[DFT-r2SCAN] filled skutterudite LaRu4Sb12: bulk modulus K = 104 GPa [measured: bulk modulus = 98 GPa]
[r2SCAN+rVV10] BiSb (R3m): bulk modulus K = 38 GPa
[DFT-r2SCAN] Li2BiTe3 (P-1): bulk modulus K = 20 GPa
[DFT-r2SCAN] Ca2MgO3 (P-3m1): bulk modulus K = 129 GPa
[DFT-r2SCAN] scheelite-type calcium tungstate: bulk modulus K = 84 GPa [measured: bulk modulus = 80.54 GPa (tetragonal, 293 K, adiabatic, Hill average of single-crystal elastic constants)]
[r2SCAN+rVV10] CaRh2O4 (Pnma): bulk modulus K = 210 GPa
[DFT-r2SCAN] Sc4Pt7Ge6 (Im-3m): bulk modulus K = 157 GPa
[DFT-r2SCAN] LaPd2GeSb (P4/nmm): bulk modulus K = 110 GPa
[DFT-r2SCAN] SrAg2GeS4 (Ama2): bulk modulus K = 45 GPa
[r2SCAN+rVV10] CsK2Sb (Fm-3m): bulk modulus K = 16 GPa
[DFT-r2SCAN] AgZn2GaSe4 (I-42m): bulk modulus K = 62 GPa
[DFT-r2SCAN] Ba2CaTeO6 (Fm-3m): bulk modulus K = 118 GPa